Calculated properties

Crystal, Space group, Case, Functional, Remark, Result, observed
wurtzite zinc monoselenide, P63mc, -, WC, -, calculated band gap 1.17 eV, "band gap = 2.8 eV (wurtzite, 0 K, direct)"
hexagonal-diamond germanium, -, "+2.4% (11-20) biaxial strain, out-of-plane dimension fixed", AM05, without LO-TO splitting, highest zone-center phonon 275 cm-1, "unstrained Ge (4-layer polytype, P63/mmc): highest zone-centre phonon = 299 cm⁻¹ (powder, Raman)"
LaSe2, Immm, +2.25% biaxial strain in the (010) plane, PBEsol, doubtful, static dielectric constant 16.9, -
Ag3TiF7, R3m, under uniaxial strain of -1% in the [11-20] direction, r2SCAN, -, lowest optical phonon at the zone centre (negative if imaginary) 65.64 cm⁻¹; mean electronic relative permittivity 3.451; long-wavelength refractive index (mean over directions) 1.858, -
ordered Sn0.5Ge0.4Si0.1, Imm2, -, LDA, -, volume 27.8 Å³/atom, -
AgAsO2, P21/m, -, PBEsol, -, formation energy -0.72 eV/atom, -
BaSrPdGa, R3m, at 6 GPa, PBEsol, without LO-TO splitting, highest zone-center phonon 169 cm-1, -
RhPTe, P213, -, PET-OMAD-S (machine-learned potential), -, formation energy -0.56 eV/atom, -